Simulation summary

LDA run on In₃P₂As [Imm2, no. 44] finished: speed of sound (shear waves, polycrystal) = 2.490 km/s, Debye temperature (elastic) = 280.1 K
SevenNet-l3i5 (machine-learned potential) run on cubic double perovskite CoPb₂TeO₆ (remark: not the ground state) finished: cell volume per atom = 13 Å³/atom; vs experiment: volume 12.82 Å³/atom (diffraction)
HSE06@PBE run on sodium metaniobate (NaNbO₃) [R3c, no. 161], +0.75% [0001] uniaxial strain finished: calculated bandgap = 4.7 eV; vs experiment: unstrained NaNbO3 (Pbcm): band gap 3.4 eV (approximate typical value)
GGA-PBE run on carbon (C), free-standing 2D crystal, uniaxial strain of +4.8% in the sheet plane, transverse to the shortest primitive vector, no Poisson relaxation finished: energy difference ΔE with respect to the unstrained lattice = 58.41 meV per atom, uniaxial membrane stress (negative in compression) = 14.93 N/m